[PBEsol] Cs2KMoBrF5 [I4mm], -1.5% biaxial strain in the (001) plane: maximum site-projected spin moment = 1.871 Bohr magnetons, E(ε) − E(0) = 1.196 meV atom⁻¹, half-trace of the in-plane stress tensor (compression negative) = -0.483 GPa
[HSE12] triclinic Cr₂MnS₄ [P1̄]: maximum site-projected spin moment = 4.356 Bohr magnetons; vs experimental value: Cr2MnS4 (Fd-3m): ordered moment = 4.7 μB (powder, for Mn, 4.2 K, neutron diffraction)
[MS2] rhombohedral GaVF₆ [R3̄], +2.25% (0001) biaxial strain: maximum site-projected spin moment = 1.817 Bohr magnetons
[mBEEF] La2CoNiO6 [R-3], +2.4% shear strain between [11-20] and [1-100]: maximum site-projected spin moment = 1.493 Bohr magnetons
[r2SCAN+D3(BJ)] tetragonal RhFr₂F₅ [P4/mmm], -3% biaxial (001) strain at constant perpendicular cell length: maximum site-projected spin moment = 0.000 Bohr magnetons, E(ε) − E(0) = 6.516 meV atom⁻¹, half-trace of the in-plane stress tensor (compression negative) = -1.628 GPa
[r2SCAN+rVV10] monoclinic CuFeBa₄O₆ [C2/m]: maximum site-projected spin moment = 2.570 Bohr magnetons
[PBEsol+U] monoclinic TaNi₂PO₇ [Cm] (remark: not the ground state): maximum site-projected spin moment = 1.800 Bohr magnetons
[PBEsol] cubic CoW₃ [Pm3̄n], keeping the V₃Co lattice (remark: doubtful: two programs disagree under PBEsol): maximum site-projected spin moment = 0.053 Bohr magnetons
[rVV10] monoclinic VSrP₂O₈ [C2/m]: maximum site-projected spin moment = 0.951 Bohr magnetons
[HSE06] monoclinic NiPSe₃ [C2/m], +3.6% biaxial (001) strain at constant perpendicular cell length (remark: not the ground state): maximum site-projected spin moment = 1.529 Bohr magnetons
[r2SCAN] trigonal InHgMoF₆ [P312], keeping the MoZnInF₆ lattice: maximum site-projected spin moment = 1.960 Bohr magnetons
[rev-vdW-DF2] BaSrLaRuO6 [R3], +3% uniaxial strain along [11-20], other dimensions held (remark: not the ground state): maximum site-projected spin moment = 1.951 Bohr magnetons
[PBEsol+SOC] MnZn3Te4 [P-42m], +1.6% biaxial strain in the (110) plane: maximum site-projected spin moment = 4.210 Bohr magnetons, maximum absolute m_orb over all atomic sites = 0.032 Bohr magnetons
[SCAN+rVV10] tetragonal MnCs₂Cl₅Br [I4mm]: maximum site-projected spin moment = 2.981 Bohr magnetons
[SCAN] orthorhombic SnCu₂SiO₆ [Pmm2], [100]–[010] shear strain: +2.25% (remark: not the ground state): maximum site-projected spin moment = 0.706 Bohr magnetons
[r2SCAN] trigonal CrHfSi₂C₄ [P3m1]: maximum site-projected spin moment = 1.941 Bohr magnetons
[PBEsol+SOC] rhombohedral SnMnNa₂Cl₆ [R3], keeping the Na₂MnSnBr₆ lattice: maximum site-projected spin moment = 4.442 Bohr magnetons, maximum absolute m_orb over all atomic sites = 0.004 Bohr magnetons
[HISS] rhombohedral MnCaF₆ [R3̄]: maximum site-projected spin moment = 2.652 Bohr magnetons
[r2SCAN] rhombohedral AlGdO₃ [R3̄c]: maximum site-projected spin moment = 6.867 Bohr magnetons; vs experimental value: AlGdO3 (Pnma): ordered moment = 6.1 μB (for Gd, below 0.83 of the Néel temperature, neutron diffraction)
[r2SCAN] GdGa3O6 [R3], -2.4% uniaxial strain along [0001]: maximum site-projected spin moment = 6.897 Bohr magnetons, E(ε) − E(0) = 4.199 meV atom⁻¹, uniaxial stress σ (positive in tension) = -5.258 GPa
[r2SCAN] monoclinic MnCu₂SiS₃Te [Cm] (remark: not the ground state): maximum site-projected spin moment = 4.337 Bohr magnetons
[SCAN0] trigonal NiPb₂F₆ [P3̄]: maximum site-projected spin moment = 1.830 Bohr magnetons
[WC] triclinic Mo₂Y₅LaO₁₂ [P1]: maximum site-projected spin moment = 2.342 Bohr magnetons
[HSE12s] 1T-VTe2 [P-3m1], +4.5% shear strain between [1-100] and [11-20]: maximum site-projected spin moment = 1.978 Bohr magnetons
[r2SCAN] trigonal MoNaCsCl₆ [P312], -1.2% (0001) biaxial strain: maximum site-projected spin moment = 1.519 Bohr magnetons, E(ε) − E(0) = 0.623 meV atom⁻¹, half-trace of the in-plane stress tensor (compression negative) = -0.248 GPa
[HSE06] monoclinic CrBi₂CuO₆ [C2/m]: maximum site-projected spin moment = 1.828 Bohr magnetons
[PBEsol+SOC] tetragonal VScSi [P4/nmm] (remark: doubtful: the run may have ended in a false, metastable or unconverged electronic or spin state): maximum site-projected spin moment = 0.000 Bohr magnetons
[r2SCAN] cubic In₆Ti [Fm3̄m], keeping the ZrIn₆ lattice (remark: doubtful): maximum site-projected spin moment = 0.379 Bohr magnetons
[HSE06] cubic PbNi₂O₄ [Fd3̄m]: maximum site-projected spin moment = 1.734 Bohr magnetons
[r2SCAN+SOC] Li3CeBi2 [P-3m1]: maximum site-projected spin moment = 1.011 Bohr magnetons, maximum absolute m_orb over all atomic sites = 0.226 Bohr magnetons
[LDA+U] Sr2Mn2OTe2F2 [I4/mmm], -1.5% uniaxial strain along [110]: maximum site-projected spin moment = 4.472 Bohr magnetons
[PBEsol0] trigonal GaMnInF₆ [P312], +3% biaxial (0001) strain at constant perpendicular cell length: maximum site-projected spin moment = 4.483 Bohr magnetons, E(ε) − E(0) = 11.19 meV atom⁻¹, half-trace of the in-plane stress tensor (compression negative) = 3.481 GPa